Task: estimate the DFT-r2SCAN result for AcPaO4 in I41/amd.
Answer: theoretical density 9.78 g cm⁻³

Task: estimate the r2SCAN+rVV10 result for Bi2ZnTiO6 in I4mm.
Answer: theoretical density 7.96 g cm⁻³, E_hull (compound itself excluded from the hull) 49 meV atom⁻¹ and cohesion energy 4.88 eV atom⁻¹

Task: estimate the DFT-r2SCAN result for AgTaO3 in R-3.
Answer: formation energy -2.21 eV atom⁻¹

Q: What does DFT-r2SCAN give for Tc3Fe in P63/mmc?
A: The formation energy is 0.07 eV atom⁻¹.

Task: estimate the DFT-HSE06 result for Cs2AuAs in P3121.
Answer: calculated Eg^dir 1.44 eV

Q: What does r2SCAN+rVV10 give for β-As2Te3 in R-3m?
A: The shear modulus G is 23 GPa and the modulus of elasticity in tension is 55 GPa.

Experimentally, Fe2O(PO4) (Pnma) has a density of 4.18 g/cm³ (single crystal, direct density measurement).
Task: estimate the r2SCAN+U result for β-Fe2O(PO4).
Answer: theoretical density 4.09 g cm⁻³ and Fermi-level density of states 0.10 per eV per atom

Task: estimate the r2SCAN+rVV10 result for Li2CeCl6 in P-31m.
Answer: net magnetic moment μ 0.00 μB per atom

Task: estimate the DFT-PBE result for Eu2OsIr3Si4 in P-4m2.
Answer: theoretical density 11.33 g cm⁻³, E_hull (compound itself excluded from the hull) -11 meV atom⁻¹, cohesion energy 6.14 eV atom⁻¹ and Fermi-level density of states 0.59 per eV per atom

Task: estimate the r2SCAN+rVV10 result for Rb3HgBr5 in I4/mcm.
Answer: theoretical density 4.50 g cm⁻³ and cohesion energy 2.70 eV atom⁻¹

In experiments on ZnAl2Se4 (I-4), the volume is 23.58 Å³/atom (diffraction).
Task: estimate the DFT-r2SCAN result for ZnAl2Se4 in Pm.
Answer: mean atomic volume 24.3 Å³ per atom

Q: What does r2SCAN+rVV10 give for SrThF6 in P42/m (spin-paired calculation)?
A: The mean atomic volume is 15.7 Å³ per atom.